Computed values

At the GFN1-xTB (tight binding) level, Ti4NbN5 (space group R-3m) shows a shear modulus (Hill average) of 110.3 GPa, a Young's modulus (Hill average) of 286.0 GPa, an elastic constant C11 of 408.9 GPa, an elastic constant C12 of 161.1 GPa, an elastic constant C13 of 154.5 GPa and an elastic constant C33 of 352.2 GPa.
According to PET-OMat-S (machine-learned potential), Ge2TeSe (space group R3m) has a shear modulus (Hill average) of 20.34 GPa, a Young's modulus (Hill average) of 50.39 GPa, an elastic constant C11 of 75.37 GPa, an elastic constant C12 of 22.28 GPa, an elastic constant C13 of 20.96 GPa and an elastic constant C33 of 33.40 GPa.
At the GGA-PBEsol level, ordered CdS₀.₂₅Se₀.₂₅Te₀.₅ (space group R3m) shows a shear modulus (Hill average) of 14.50 GPa, a Young's modulus (Hill average) of 39.47 GPa, an elastic constant C11 of 70.26 GPa, an elastic constant C12 of 36.94 GPa, an elastic constant C13 of 33.45 GPa and an elastic constant C33 of 76.78 GPa.
According to SevenNet-l3i5 (machine-learned potential), Nb$_3$CN$_2$ (space group P-6m2) has a shear modulus (Hill average) of 152.8 GPa, a Young's modulus (Hill average) of 393.6 GPa, an elastic constant C11 of 483.5 GPa, an elastic constant C12 of 196.9 GPa, an elastic constant C13 of 187.1 GPa and an elastic constant C33 of 710.1 GPa.
According to PET-OMAD-S (machine-learned potential), Sn$_2$GeSi (space group P3m1) has a shear modulus (Hill average) of 19.79 GPa, a Young's modulus (Hill average) of 52.56 GPa, an elastic constant C11 of 73.50 GPa, an elastic constant C12 of 36.12 GPa, an elastic constant C13 of 35.26 GPa and an elastic constant C33 of 103.5 GPa.
At the MACE-MPA-0+D3(BJ) (machine-learned potential) level, Sb$_2$Te$_3$ (space group Pnma) shows a shear modulus (Hill average) of 9.33 GPa, a Young's modulus (Hill average) of 24.79 GPa and a Poisson's ratio (Hill average) of 0.329. Experimentally, Sb2Te3 (R-3m) has a shear modulus of 18 GPa (polycrystal, 300 K, resonant ultrasound) and a Young's modulus of 45 GPa (polycrystal, 300 K, resonant ultrasound).
According to MACE-MPA-0 (machine-learned potential), MgZnBiSbN4 (space group I-4m2) has a shear modulus (Hill average) of 51.60 GPa, a Young's modulus (Hill average) of 137.9 GPa, an elastic constant C11 of 205.2 GPa, an elastic constant C12 of 148.4 GPa, an elastic constant C13 of 105.8 GPa and an elastic constant C33 of 161.3 GPa.
According to SevenNet-l3i5 (machine-learned potential), HfNb$_2$TiO$_8$ (space group Cmm2) has a shear modulus (Hill average) of 73.85 GPa, a Young's modulus (Hill average) of 197.6 GPa, a Poisson's ratio (Hill average) of 0.338, a longitudinal speed of sound in a polycrystal of 6.978 km/s, a transverse speed of sound in a polycrystal of 3.451 km/s and an elastic Debye temperature of 503.0 K.